DFT results

When SrCaZnTeO6 (space group Cm) is calculated with HSE06, the volume is 12.2 Å³/atom. When platinum (space group Fm-3m) (+1% [111] uniaxial strain) is calculated with HSE06, the calculated band gap is 0.00 eV. When unstrained Pt (Fm-3m) is measured, the band gap is 0 eV (a metal, no gap). We ran mTASK on Cs2Ag2ThS4 (space group C2/m) and found that its calculated smallest direct gap is 2.869 eV. We ran PBEsol on RuNiCu2Al4 (space group Pmmm) and found that its density of states within about 0.2 eV of the Fermi level is 0.347 states/eV per atom, its shear modulus (Hill average) is 75.88 GPa, its Young's modulus (Hill average) is 196.9 GPa, its Poisson's ratio (Hill average) is 0.297, its longitudinal speed of sound in a polycrystal is 6.374 km/s and its transverse speed of sound in a polycrystal is 3.423 km/s. We ran r2SCAN on HfSn3O8 (space group C2/m) (remark: without LO-TO splitting) and found that its highest zone-center phonon is 775 cm-1. We ran WC on LaCo2Ge2 (space group I4/mmm) and found that its density of states within about 0.2 eV of the Fermi level is 0.908 states/eV per atom. We ran AM05 on AgIn (space group P4/nmm) and found that its density of states within about 0.2 eV of the Fermi level is 0.401 states/eV per atom. When MgGeP2 (space group P-4m2) (-0.5% uniaxial strain along [100]) is calculated with PBEsol, the energy relative to the unstrained cell is 0.184 meV/atom and the uniaxial stress, positive in tension is -0.530 GPa.